DFT results

With DFT (LDA), we obtain for the Ru-Ir-Co compound Ru2IrCo (I4/mmm) a density of electronic states g(E) within roughly 0.2 eV on either side of the Fermi level of 1.253 states/eV per atom and a mean Fermi speed of 4.156 10⁵ m/s.

With DFT-PBEsol, we obtain for hafnium tin oxide (HfSnO4) (Cmmm) (remark: doubtful: it includes the strain energy of another functional's geometry) a heat of formation of -2.6 eV/atom.

Calculations on a Ni_Fe center (12-fold site) in iron arsenide (Fe2As) (P4/nmm) (1/16 substitution) with DFT-r2SCAN (remark: doubtful: it includes the strain energy of another functional's geometry) yield a substitution energy of -0.1 eV.

Calculations on a Ga_Cd center in magnesium tin cadmium selenide (Mg2SnCdSe4) (P4/mmm) (1/4 substitution) with DFT-PBEsol yield a density of electronic states g(E) within roughly 0.4 eV on either side of the Fermi level of 0.125 states/eV per atom.

With DFT-PBEsol, we obtain for a Hf_Mo center (site 4 of 4) in Ti-Ta-Mo compound TiTa3Mo4 (Cmm2) (x_Hf = 6.25%) a density of electronic states g(E) within roughly 0.4 eV on either side of the Fermi level of 0.919 states/eV per atom.

Calculations on a (1 1 0) slab of Co-Cu-Al compound CoCuAl (F-43m) (9.7 Å thick layer) with DFT-r2SCAN (remark: doubtful: it includes the strain energy of another functional's geometry) yield a surface energy of 1.3 J/m².

Calculations on LiTiO2 (I41/amd) with PW91 yield a density of electronic states g(E) within roughly 0.4 eV on either side of the Fermi level of 0.317 states/eV per atom.

With DFT-PBEsol, we obtain for NaNO2 (Imm2) a V/N of 13 Å3/atom. In the lab, it shows a volume of 13.00 Å³/atom (30 K, diffraction).

Calculations on a neutral Vac_Cd center in ordered Cd0.5Zn0.5Te (P3m1) (supercell of 36 atoms) with DFT-PBEsol yield a mean outward NN displacement Δr around the defect of -0.317 Å and a greatest distance moved by any host atom of 0.356 Å.

With rev-vdW-DF2, we obtain for MoSeTe (P-3m1) a lattice parameter a of 3.418 Å, a theoretical density of 7.325 g/cm3, an average distance from each atom to its closest neighbor of 2.610 Å and an average interlayer spacing of 6.777 Å.

Calculations on a neutral Hg vacancy (site 2 of 2) in CdHgZnS3 (P3m1) (36-atom cell) with DFT-PBE (remark: doubtful: the moment doesn't fit the electron count, so bands are partly filled on this k-mesh) yield a net spin magnetic moment per cell of 0.876 μB and a maximum site-projected spin moment of 0.115 μB.

With DFT-PBEsol, we obtain for a (11-20) slab of ordered Ga0.8Al0.2Sb (R3m) (8.7 Å thick layer) a valence band maximum below the vacuum level of 4.6 eV.

Calculations on the (001) surface of PbCrO4 (P21/c) (3.5 Å film) with DFT-PBEsol (remark: doubtful) yield an average distance from each atom to its closest neighbor of 1.776 Å, a geometric slab thickness excluding atomic radii of 3.053 Å and a smallest interatomic separation of 1.649 Å.

With DFT (LDA), we obtain for a neutral Ga-on-As antisite (next to 3 Ga and 1 In) in InGa2SbAs2 (P3m1) (24-atom cell) a density of electronic states g(E) within roughly 0.4 eV on either side of the Fermi level of 0.224 states/eV per atom.

With DFT-PBE, we obtain for the (11-20) surface of LaLuO3 (P3m1) (5.6 Å film) an electron affinity (EA) of 1.5 eV.

Calculations on Li2FeTe2 (P-4m2) with revTPSS (remark: not the ground state) yield a maximum site-projected spin moment of 3.343 μB.

Calculations on the (110) surface of rock-salt InN (Fm-3m) (6.6 Å film) with DFT-PBEsol yield a density of electronic states g(E) within roughly 0.2 eV on either side of the Fermi level of 0.192 states/eV per atom.

With optB88-vdW, we obtain for a film with its surfaces parallel to the (100) planes of hafnium oxide (HfO2) (thickness ~8 Å, Se replacing the outermost O atoms) a valence band maximum below the vacuum level of 5.8 eV.

With PET-OMat-S (machine-learned potential), we obtain for a (1 1 0) slab of ordered CuIn0.5Al1.5 (Fmm2) (6.6 Å thick layer) a surface energy of 0.9 J/m².

Calculations on the (11-20) surface of HfZrNi2Sn2 (R3m) (6.4 Å film) with DFT-PBE (remark: doubtful: it includes the strain energy of another functional's geometry) yield a surface energy of 2.0 J/m².

With SevenNet-0+D3(BJ) (machine-learned potential), we obtain for a sheet of SrFI (P4/nmm) (1 layer) a lowest q = 0 optical phonon frequency ν_opt (minus sign if imaginary) of 42.67 cm^-1.

With MACE-MPA-0 (machine-learned potential), we obtain for ordered PbSe0.75S0.25 (Pm-3m) a Debye temperature from elastic wave velocities of 182.7 K.

With LDA+SOC, we obtain for indium telluride (In2Te5) (I4/m) a theoretical band gap of 0.6 eV.

Calculations on calcium gallium silicide (CaGa3Si) (I4mm) with DFT-PBE (remark: doubtful: the cell and its end members may not have kept one structure) yield an E_mix (ref. CaGa4 and CaSi4, both C2/m) of 13.06 meV atom⁻¹.

With rVV10, we obtain for an I_Te center (site 4 of 4) in SnGe4SeTe4 (Cm) (1/12 substitution) a substitution energy of 0.2 eV.

Calculations on a (0 1 0) slab of Ag-In-Bi compound AgInBi (Imm2) (8.4 Å thick layer) with DFT-PBEsol yield a surface energy of 0.3 J/m².

With DFT-PBEsol, we obtain for a (11-20) slab of Ga3P2Sb (P3m1) (6.0 Å thick layer) an average distance from each atom to its closest neighbor of 2.393 Å, a geometric slab thickness excluding atomic radii of 4.954 Å and a smallest interatomic separation of 2.321 Å.

With DFT-PBE, we obtain for tungsten hafnium titanium oxide (W2HfTiO8) (Pmmm) (remark: doubtful: the cell and its end members may not have kept one structure) an E_mix (ref. WTiO4 and WHfO4, both Pmmm) of 4.212 meV atom⁻¹.

Calculations on a Cs_K center in potassium silver arsenide (K2AgAs) (Cmcm) (1/16 substitution) with DFT-r2SCAN yield a theoretical width of the largest electronic gap close to EF of 1.392 eV and a theoretical electronic gap between occupied and empty levels of 1.392 eV.

With DFT-r2SCAN, we obtain for a Ta_Nb center (site 2 of 2) in niobium tungsten molybdenum sulfide (Nb2WMoS8) (Pmm2) (1/4 substitution) (remark: doubtful: the cells may differ in a second way, such as a distortion that only some of them made, so their differences needn't come from the stated change) a density of electronic states g(E) within roughly 0.4 eV on either side of the Fermi level of 0.332 states/eV per atom.

Calculations on a (0001) slab of Ti-Pb compound Ti3Pb (P63/mmc) (4.7 Å thick layer) with EAM (force field) yield a surface energy of 0.8 J/m².

Calculations on a (1 1 0) slab of manganese rhodium phosphide (MnRhP4) (P2/m) (4.8 Å thick layer) with DFT-r2SCAN (remark: doubtful) yield a theoretical band gap of 0.0 eV.